Simulation summary

LiInSiO4 olivine
functional: r2SCAN+rVV10
volume: 10.9 Å³ per atom
expt.: volume 11.02 Å³/atom (293 K, diffraction)

IrBe3 in C2/m, monoclinic
functional: r²SCAN
volume: 9.5 Å³ per atom

Ca3Sc(BO3)3 in Ama2
functional: r²SCAN
volume: 11.6 Å³ per atom

ZrO(C4O4) in P4/m, tetragonal
functional: r2SCAN+rVV10
volume: 14.6 Å³ per atom

Co3Cu2Be2Al2 in I4mm, tetragonal
functional: r²SCAN
volume: 10.4 Å³ per atom

MoTc in Pm-3m
functional: r²SCAN
volume: 15.0 Å³ per atom

monoclinic Cu2GeS3 in Cc, monoclinic, spin-paired calculation
functional: HSE
volume: 18.7 Å³ per atom

Ti3Rh5 in Pbam, orthorhombic
functional: r²SCAN
volume: 14.3 Å³ per atom
expt.: volume 14.24 Å³/atom (diffraction)